Simulation summary

With DFT-PBEsol, we obtain for MgLa3N [Pmmm] (-3% biaxial strain in the (010) plane) a volume per atom of 25.7 Å3/atom.
Calculations on PdAu2F5 [C2/m, No. 12] (-1% uniaxial strain along [100]) with r2SCAN+D3(BJ) (remark: doubtful) yield an electronic density of states near the Fermi level (within about 0.2 eV) of 0.226 states/eV per atom.
With r2SCAN+SOC, we obtain for MoOs3 [Pmmn] (-0.75% biaxial strain in the (100) plane) an electronic density of states near the Fermi level (within about 0.2 eV) of 0.765 states/eV per atom, an elastic strain energy of 3.908 meV per atom and a ⟨σ∥⟩ (tension positive) of -5.957 GPa.
Calculations on NCl [Fm-3m, No. 225] with PET-OMat-S (machine-learned potential) (remark: doubtful: it includes the strain energy of another functional's geometry) yield a ΔE (vs. P-1 phase) of 2427 meV per atom.
Calculations on UGeS [I4/mmm] with DFT (LDA) yield a formation energy from the elements of -1.02 eV atom⁻¹.
With hybrid DFT (HSE06), we obtain for CaCoNiPb2 [P4_2/mmc, No. 131] a calculated energy gap of 0.00 eV.
Calculations on NaHgS [C2/m, No. 12] with PET-MAD-S 1.6 (machine-learned potential) yield a volume per atom of 26.7 Å3/atom.
Calculations on Nb4MnRu [Pmmn] with DFT (r2SCAN) yield a formation energy from the elements of -0.10 eV atom⁻¹.
Calculations on La3Co7Pd2 [R-3m] with DFT (r2SCAN) yield a volume per atom of 16.6 Å3/atom.
Calculations on CdAg5Zn2 [I4/mmm, No. 139] with DFT (r2SCAN) yield a volume per atom of 16.9 Å3/atom.
With MACE-MPA-0 (machine-learned potential), we obtain for ordered Hf0.5Ti0.5WSi [Amm2, No. 38] a polycrystalline shear modulus in the Voigt-Reuss-Hill approximation of 71.57 GPa, an E_Hill of 194.4 GPa, an isotropic Poisson ratio (VRH) of 0.358, a longitudinal acoustic velocity (polycrystalline average) of 5.294 km/s, a transverse wave speed cT in a polycrystalline solid of 2.487 km/s and a Debye temperature (elastic) of 333.9 K.
Calculations on Nb2SSeTe2 [P3m1] (P3m1 order with 27% unlike pairs) with r2SCAN+D3(BJ) yield a calculated density of 6.412 g cm⁻³, an average nearest-neighbor distance of 2.639 Å, a unit cell dimension a of 3.527 Å and a c-axis length of 26.54 Å.
Experimentally, Ti3Cu4 (I4/mmm) has an ordered moment of 0.17 μB (single crystal, for Ti, 5 K, single-crystal neutron diffraction). With PBEsol+SOC, we obtain for Ti3Cu4 [I4/mmm] an electronic density of states near the Fermi level (within about 0.2 eV) of 0.518 states/eV per atom, a maximum site-projected spin moment of 0.300 μB and a maximum on-site orbital magnetic moment (absolute value) of 0.003 μB.
With DFT-PBEsol, we obtain for Co3Ni4 [I4/mmm, No. 139] a volume per atom of 10.3 Å3/atom.
With DFT (LDA), we obtain for C22H12Se4 [P-1, No. 2] a volume per atom of 10.7 Å3/atom.
With PBEsol+DMFT, we obtain for rock salt niobium carbide a largest paramagnetic-state d-shell local moment at long times of 0.036 μB, a largest unscreened (instantaneous) d-shell local moment of 1.653 μB and a quasiparticle mass enhancement factor m*/mb of 1.058.